Simulation summary

triclinic LaCoInGaBi [P-1, no. 2], P-1 ordering | DFT (PBEsol) | electronic density of states near the Fermi level (within about 0.4 eV) 0.541 states/eV per atom | configurational energy (Pmmm ordering taken as zero) 74.93 meV per atom
trigonal Al5InP2As4 [P3m1, no. 156], +2% uniaxial deformation along [1-100], cell otherwise fixed | HSE06 hybrid DFT | theoretical energy gap 1.5 eV
hexagonal Ti2SnO [P63/mmc, no. 194] | DFT (PBEsol) | ΔH_f -1.4 eV per atom
chalcopyrite CuBSe2, under biaxial strain of +1% in the (100) plane | r2SCAN meta-GGA | volume per atom 17 Å^3/atom
Ni3Cu2Ga [Cmmm], +3% uniaxial strain along [001], other dimensions held | r2SCAN meta-GGA | electronic density of states near the Fermi level (within about 0.2 eV) 0.573 states/eV per atom | strain energy per atom 6.435 meV per atom | σ (uniaxial, tension positive) 6.040 GPa
tetragonal Ta5VCr2 [I4/mmm, no. 139] | MACE-MPA-0 (machine-learned potential) | volume per atom 16 Å^3/atom
C14N2H6SeS [P1] | rVV10 (remark: doubtful) | hole effective mass (harmonic mean over directions) 0.557 m₀
ScGe3BiTe6 [R3m], at 2 GPa | DFT-LDA | volume per atom 27 Å^3/atom
Be2Ge2P3Sb [C2] | DFT (PBEsol) (remark: doubtful: the gap is so narrow that the bands may be inverted) | CBM effective mass 0.31 m₀
cubic Pb2HfZrO6 [Fm-3m, no. 225] | HISS | CBM effective mass 0.29 m₀
rhombohedral HgCd3Se2Te2 [R3m, no. 160], ε_biax = -3% in the (10-10) plane, all other strains zero | r²SCANh | theoretical energy gap 0.8 eV
tetragonal Nb2Co3Al [P4/mmm, no. 123], under biaxial strain of +3% in the (110) plane | optB86b-vdW | electronic density of states near the Fermi level (within about 0.2 eV) 0.900 states/eV per atom
LiBa4Nb3O12 [Im-3m] | DD-r²SCANH | theoretical smallest valence-to-conduction band gap at the same k-point 4.705 eV | median optical transition energy E_med 10.18 eV
V5MnCo4 [P4/mmm] | DFT (PBEsol) | bulk modulus 233 GPa
rhombohedral Se [R-3m, no. 166], P = 2 GPa | r²SCAN+D4 | volume per atom 25 Å^3/atom; vs expt.: Se (P21/c) at ambient pressure: volume = 30.28 Å³/atom (diffraction)
tetragonal BaHgAsF [P4/nmm, no. 129] | LDA (VWN) | theoretical energy gap 0.0 eV